DFT results

Li3Fe3PdO8 (R-3m) (-0.8% biaxial strain in the (0001) plane) was studied in DFT-r2SCAN, where its volume equals 9.7 Å3/atom.
LaPd$_2$Ge$_2$ (#139) (pressurized to 8 GPa) was studied in DFT-PBEsol, where its volume equals 18.1 Å3/atom.
YNbO4 (P-4m2) (at 20 GPa) was studied in DFT (LDA), where its volume equals 10.2 Å3/atom. In experiments on YNbO4 (C2/c) at ambient pressure, the volume is 12.22 Å³/atom (diffraction).
ordered Sn$_{0.5}$Ge$_{0.5}$Se$_{0.5}$Te$_{0.5}$ (#160) was studied in rVV10, where its volume equals 29.3 Å3/atom.